Computed values

Within GGA-PBEsol, LuGaAl2O6 (R3, no. 146) is found to have a heat of formation of -2.91 eV atom⁻¹.
Within DFT-LDA, GeIn2Sb2Te7 (P3m1, no. 156) is found to have a heat of formation of -0.18 eV atom⁻¹.
TaRuSe4 (P21/c, no. 14) was studied in MACE-MPA-0 (machine-learned potential), where its heat of formation equals -0.35 eV atom⁻¹.
TiNb2Si6 (C222, no. 21) was studied in GGA-PBEsol, where its heat of formation equals -0.68 eV atom⁻¹.
La2ScAlO6 (R-3, no. 148) was studied in revTPSS (remark: doubtful: it includes the strain energy of another functional's geometry), where its heat of formation equals -3.46 eV atom⁻¹.
HfTiSe4 (I-4m2) was studied in GGA-PBEsol (remark: doubtful: it includes the strain energy of another functional's geometry), where its heat of formation equals -1.01 eV atom⁻¹.
Within PBE+D3, Li2Ca4HgCd (R-3m, no. 166) is found to have a heat of formation of -0.29 eV atom⁻¹.
K2GeO3 (C2/c) was studied in rev-vdW-DF2 (remark: doubtful: it includes the strain energy of another functional's geometry), where its heat of formation equals -1.74 eV atom⁻¹.
Nb4FeP (P4/mcc, no. 124) was studied in GGA-PBE, where its heat of formation equals -0.39 eV atom⁻¹.
HfTiTa2Si8 (Pm, no. 6) was studied in PET-OMAD-S (machine-learned potential), where its heat of formation equals -0.54 eV atom⁻¹.
Within PET-OMat-S (machine-learned potential), MoRu2Ni (P-6m2, no. 187) is found to have a heat of formation of 0.10 eV atom⁻¹.
TiWAgCu (P4mm, no. 99) was studied in DFT-LDA (remark: doubtful: it includes the strain energy of another functional's geometry), where its heat of formation equals 0.20 eV atom⁻¹.
Within vdW-DF-cx, ScB2N3 (Cm, no. 8) is found to have a heat of formation of -1.36 eV atom⁻¹.
Lu2FeB2C2 (Ibam, no. 72) was studied in GGA-PBE, where its heat of formation equals -0.08 eV atom⁻¹.
Within GGA-PBE, CoF3 (R-3c, no. 167) is found to have a heat of formation of -1.70 eV atom⁻¹. When it is measured, the formation enthalpy is -185 kcal/mol (298 K).
CdTiSi2O7 (C2, no. 5) was studied in revPBE, where its heat of formation equals -2.36 eV atom⁻¹.
Within GGA-PBE, AlIn5NAs5 (Pm) (remark: doubtful: it includes the strain energy of another functional's geometry) is found to have a heat of formation of -0.11 eV atom⁻¹.
Within PET-OMat-S (machine-learned potential), CoCu (Cm, no. 8) is found to have a heat of formation of 0.12 eV atom⁻¹.
Within MACE-MPA-0 (machine-learned potential), β-brass (CuZn) (Pm-3m) is found to have a heat of formation of -0.09 eV atom⁻¹. Experiment gives CuZn (Pm-3m) a formation enthalpy of -23.45 kJ/mol (β′, 298 K).
Within r2SCAN meta-GGA, FePt (Pm-3m) (remark: not the ground state) is found to have a heat of formation of -0.18 eV atom⁻¹. Measurements on FePt (P4/mmm) find a formation enthalpy of -46 kJ/mol (high-temperature direct synthesis calorimetry).
Within PET-MAD-S 1.6 (machine-learned potential), LiBeAs (P63/mmc) is found to have a heat of formation of -0.54 eV atom⁻¹.
Within PET-OMAD-S (machine-learned potential), Sc2BC2 (I4/mmm, no. 139) is found to have a heat of formation of -0.63 eV atom⁻¹.
Pt6InSb (P4/mmm, no. 123) was studied in PET-MAD-S 1.6 (machine-learned potential), where its heat of formation equals -0.33 eV atom⁻¹.
CuZn2ScSe4 (I-42m, no. 121) was studied in GGA-PBE, where its heat of formation equals -0.83 eV atom⁻¹.